DFT results

formula & symmetry & case & functional & remark & result & experiment \\
\hline
HgZn2SSe2 & Imm2 & - & Stillinger-Weber (force field) & without LO-TO splitting & top zone-centre optical mode 426 cm^-1 & - \\
Ir2CoNi(100) & I-4m2 & 7.2 Å thick layer & BEEF-vdW & - & DOS within ~0.2 eV of EF 1.507 states/eV per atom; spin polarisation in the vicinity of the Fermi level -29.75 %; largest local magnetic moment (spin contribution) 1.706 μ_B & - \\
Au2Cu13 & P-1 & - & EAM (force field) & - & lowest zone-center optical phonon frequency (negative if imaginary) 83.41 cm^-1 & - \\
Ag2GaGeTe4 & I-4 & substitutional aluminum on the gallium site, 1 of 4 replaced & r²SCAN & - & substitution energy E_sub -0.4 eV & - \\
tetragonal SrTiO3 & I4/mcm & K substituting for Sr, 1 in 8 & PBEsol & - & theoretical maximum gap around the Fermi energy 1.875 eV; theoretical energy of the lowest unoccupied state relative to the highest occupied state 0.000 eV & undoped SrTiO3 (perovskite, I4/mcm): band gap = 3.22 eV (single crystal, 8 K, photoluminescence) \\
TiBi4 & C2/c & - & HSE06 & - & theoretical energy band gap 0.0 eV & - \\
MgHfZn & P4/nmm & (100) surface, 9.6 Å film & PBEsol & - & theoretical energy band gap 0.0 eV & - \\
ScPtGaAl & - & slab cut parallel to the (110) plane, ≈12-Å-thick layer with the outermost Sc substituted by Zr, indices in the ordered crystal's lattice basis & HSE06 & - & DOS within ~0.2 eV of EF 0.445 states/eV per atom & - \\
Fr3FeF6 & Fm-3m & - & r2SCAN+rVV10 & - & enthalpy of formation -2.9 eV/atom & - \\
Rb2YScS4 & - & slab cut parallel to the (11-20) plane, around 8 angstroms thick, outermost rubidium swapped out for sodium & MS0 & - & E_vac − E_CBM 1.7 eV & - \\
CaAg4P2 & Cmmm & - & PBEsol & - & bulk elastic modulus 96 GPa & - \\
β-InSe & P63/mmc & Cd substituting for In, 1 in 16 & HSE06+D3(BJ) & doubtful & M_tot per cell 0.500 μ_B; largest local magnetic moment (spin contribution) 0.072 μ_B & - \\
Ba2LaNbO6 & C2/m & substitutional arsenic on the oxygen site (5-fold site), 1 of 24 replaced & PBEsol & - & M_tot per cell 1 μ_B; largest local magnetic moment (spin contribution) 0.415 μ_B & - \\
HfZr5TiN7 & Cm & substitutional carbon on the nitrogen site (site 6 of 7), 1 of 21 replaced & r²SCAN & - & DOS within ~0.4 eV of EF 0.326 states/eV per atom & - \\
BaMg5Au2(010) & Immm & 12.4 Å thick layer & LDA & - & DOS within ~0.2 eV of EF 0.540 states/eV per atom & - \\
Cs2TeCl4I2(101) & I4/mmm & 18.8 Å thick layer & optPBE-vdW & - & E_vac − E_CBM 3.9 eV & - \\
Cs2MoF6 & P-3m1 & - & vdW-DF2 & - & largest local magnetic moment (spin contribution) 1.579 μ_B & - \\
Mg2Pt6B & P4/mmm & neutral Ar interstitial, 36-atom cell & r²SCAN & - & DOS within ~0.4 eV of EF 0.461 states/eV per atom & - \\
stannite-type Cu2CdSnSe4 & - & substitutional sodium on the copper site, 1 of 8 replaced & r²SCAN & - & cell parameter a 5.894 angstrom; c-axis lattice parameter 11.59 angstrom; average of the 4 shortest interatomic distances from the doping site 2.710 angstrom; relative change in volume per atom 2.474 % & - \\
SiC2N4 & Pn-3m & substitutional tin on the silicon site, x_Sn = 12.5% & PBEsol & - & theoretical maximum gap around the Fermi energy 3.224 eV; theoretical energy of the lowest unoccupied state relative to the highest occupied state 3.224 eV & - \\
Sc2NiAs & Amm2 & - & PBEsol+DMFT & - & largest long-lived d-shell local moment in the paramagnetic state 0.037 μ_B; largest instantaneous d-shell moment m_inst 1.019 μ_B; quasiparticle mass enhancement 1/Z 1.068 & - \\
La3Pd4 & P21/m & - & PBEsol & - & DOS within ~0.4 eV of EF 0.628 states/eV per atom & - \\
Ti4AuN3 & P63/mmc & - & PBEsol & - & enthalpy of formation -1.6 eV/atom & - \\
BaPd3Ga4 & P4/mmm & neutral barium interstitial, 32 atoms/cell & r2SCAN+SOC & - & DOS within ~0.4 eV of EF 0.436 states/eV per atom & - \\
huntite-type YbAl3B4O12 & - & neutral aluminum vacancy, pure-element reservoirs, 40-atom supercell & PBEsol & - & formation energy E_f 13.4 eV & - \\
Ag2GeS3 & Cm & Re substituting for Ge, 1 in 6 & SCAN+rVV10 & - & M_tot per cell 0.995 μ_B; largest local magnetic moment (spin contribution) 0.635 μ_B & - \\
CaMnF6(100) & C2/m & 11.7 Å thick layer & r²SCAN & - & E_vac − E_CBM 6.0 eV & - \\
Sr2AlO4 & I4/mmm & - & MS0 & doubtful: it includes the strain energy of another functional's geometry & enthalpy of formation -2.8 eV/atom & - \\
Ta6NiGe2 & P-62m & - & r²SCAN & doubtful: the average over energy may be far from the value at the Fermi level itself, and can even change the other way & DOS within ~0.4 eV of EF 0.530 states/eV per atom & - \\
Zr4Zn3Al & P4/mmm & neutral zinc vacancy (site 1 of 2), 32 atoms/cell & optB88-vdW & - & DOS within ~0.4 eV of EF 0.792 states/eV per atom & - \\
ZnNi2Se4 & I41/amd & neutral Zn vacancy, 28-atom cell & LDA & - & DOS within ~0.4 eV of EF 0.625 states/eV per atom & - \\
CaAg2GeSi & I4mm & - & SevenNet-l3i5 (machine-learned potential) & - & lowest zone-center optical phonon frequency (negative if imaginary) 67.43 cm^-1 & - \\